HfFeGa2 (Pnma): theory against experiment

Volume: lab: 15.50 Å³/atom (diffraction) | calculated: r²SCAN 15.38 Å³/atom